Simulation summary

trigonal Re$_2$SSe$_2$Te (space group P3m1, No. 156) was studied in PBE+D3(BJ), where its bulk elastic modulus equals 51 GPa.
Within PBE, monoclinic Ge$_3$Pb$_4$Si (space group Pm, No. 6) is found to have a ⟨d$_{NN}$⟩ (Pb site, 4-fold coordination) of 2.896 Å.
Within MACE-MPA-0 (machine-learned potential), orthorhombic CCr$_4$N$_3$ (space group Pmmm, No. 47) is found to have a formation energy per atom of -0.31 eV per atom.
rhombohedral tin triphosphide (SnP$_3$) (space group R$\bar{3}$m, No. 166) (P = 4 GPa) was studied in r²SCAN, where its average volume per atom equals 19.7 Å^3/atom. As measured, SnP3 (R-3m) at ambient pressure has a volume of 20.65 Å³/atom (diffraction).
Within PET-OMAD-S (machine-learned potential), orthorhombic In$_2$N$_3$Y (space group Immm, No. 71) (remark: without LO-TO splitting) is found to have a highest phonon wavenumber at q = 0 (without LO–TO splitting) of 504 cm-1.
Within r²SCAN, ε-iron monosilicide (ε$_{biax}$ = +2% in the (111) plane, all other strains zero) is found to have a mean NN distance of 2.280 Å, a minimum distance from Fe to its nearest neighbors of 2.259 Å and a longest center-to-vertex distance in the Fe coordination polyhedron of 2.755 Å.
Within MACE-MPA-0 (machine-learned potential), W3Re7 (space group P3m1) is found to have an average volume per atom of 15.5 Å^3/atom.
BaPb2Sn3O9 (space group P4/mmm) was studied in PBE, where its density ρ equals 8.235 g/cm^3, its mean NN distance equals 2.233 Å, its a-axis length equals 4.136 Å, its unit-cell parameter c equals 12.40 Å and its ⟨d$_{NN}$⟩ (Pb site, 12-fold coordination) equals 2.917 Å.
Within PBE0@PBE, trigonal Se$_5$Te$_3$W$_4$ (space group P3m1, No. 156) (biaxially strained by -2.4% in the (0001) plane) is found to have a calculated smallest direct gap of 2.208 eV.
Within PBE, spinel O$_4$Sc$_2$Zn is found to have a calculated bandgap of 3.08 eV.
Within PBE+D3(BJ), monoclinic S$_3$Se$_2$Sn$_4$Te$_3$ (space group Pm, No. 6) (uniaxially strained by -2.4% along [010]) is found to have a N(E) within ~0.4 eV of E$_F$ of 0.307 states/eV per atom, an elastic strain energy of 3.433 meV/atom and a σ (uniaxial, tension positive) of -1.371 GPa.
tetragonal AsMn$_2$Na$_2$Sb (space group P4mm, No. 99) was studied in TPSS, where its largest on-site spin moment equals 3.536 μB.
trigonal Cu$_4$Ga$_3$InO$_8$ (space group P$\bar{3}$m1, No. 164) (ε$_{biax}$ = +2% in the (10$\bar{1}$0) plane, all other strains zero) was studied in optB88-vdW, where its electron effective mass m* equals 0.45 m_e.
trigonal lanthanum aluminate (LaAlO$_3$) (space group P$\bar{3}$m1, No. 164) was studied in PBEsol, where its hole conductivity effective mass (directional harmonic mean) equals 1.431 m_e.
Within rev-vdW-DF2, trigonal Ge$_2$S$_5$SbSc (space group P3m1, No. 156) is found to have an average volume per atom of 21.4 Å^3/atom.
Within LAK, orthorhombic Mo$_3$Te$_8$W (space group Pmm2, No. 25) (remark: doubtful: it includes the strain energy of another functional's geometry) is found to have a formation energy per atom of -0.15 eV per atom.